According to EAM (force field), hexagonal NiFe [#187] (uniaxially strained by -2.4% along [1-100]) has a mean atomic volume of 11 Å³/atom. Measurements on unstrained NiFe (P4/mmm) find a volume of 11.49 Å³/atom (diffraction).
According to HSE06@PBE, a 2D slab of Sn4S3Se (remark: doubtful) has an E_vac − E_CBM of 3.2 eV.
At the GW (G0W0@PBE) level, trigonal SrAlSnH [#156] shows a calculated E_g (direct) of 1.602 eV.
According to MACE-MPA-0 (machine-learned potential), Fe2Co6NiSi3 [I4/mmm] (-1% uniaxial strain along [100]) has a total energy per atom referenced to zero strain of 0.581 meV atom⁻¹ and a σ (uniaxial, tension positive) of -1.602 GPa.
According to PBEsol, monoclinic NiRu3Al3 [#8] has a mean bond length between the Ru site and its 14 nearest neighbours of 2.756 Å.
According to WC, trigonal AuCuSnBi [#156] (remark: doubtful) has an avg. Fermi velocity v_F of 7.885 10⁵ m/s.
At the PET-MAD-S 1.6 (machine-learned potential) level, orthorhombic InGaAsSb [#25] shows a mean atomic volume of 29 Å³/atom.
At the SevenNet-0 (machine-learned potential) level, rhombohedral KVTe2 [#160] shows a mean atomic volume of 31 Å³/atom.
At the r2SCAN level, TiMoS4 [Pm] shows an electronic density of states near the Fermi level (within about 0.2 eV) of 0.518 states/eV per atom.
According to r2SCAN, cubic MnRhHg2 [#225] (at 3 gigapascals) has a total magnetic moment per atom of 1.1 μB/atom.
According to PBEsol, hexagonal MoReTe4 [#187] has an electronic density of states near the Fermi level (within about 0.2 eV) of 0.607 states/eV per atom, a spin polarization around the Fermi energy of 17.88 % and a highest spin magnetic moment among all atomic sites of 0.359 Bohr magnetons.
At the PET-MAD-S 1.6 (machine-learned potential) level, trigonal Ge3Si [#156] (-1.5% axial strain along [0001] at fixed cross-section) shows a min. optical phonon freq. at Γ (imag. as negative) of 70.37 1/cm.
At the PBEsol level, Al3Sb [I4/mmm] shows a calculated VBM–CBM gap of 0.0 eV.
According to GFN1-xTB (tight binding), trigonal In2PAs [#156] (+3% biaxial strain parallel to (0001)) has a mean atomic volume of 28 Å³/atom.
According to GFN1-xTB (tight binding), InGa3N4 [P-4m2] has a mean atomic volume of 14 Å³/atom.
According to PBE+U, orthorhombic Mn2Ga4O9 [#55] has a highest spin magnetic moment among all atomic sites of 3.910 Bohr magnetons.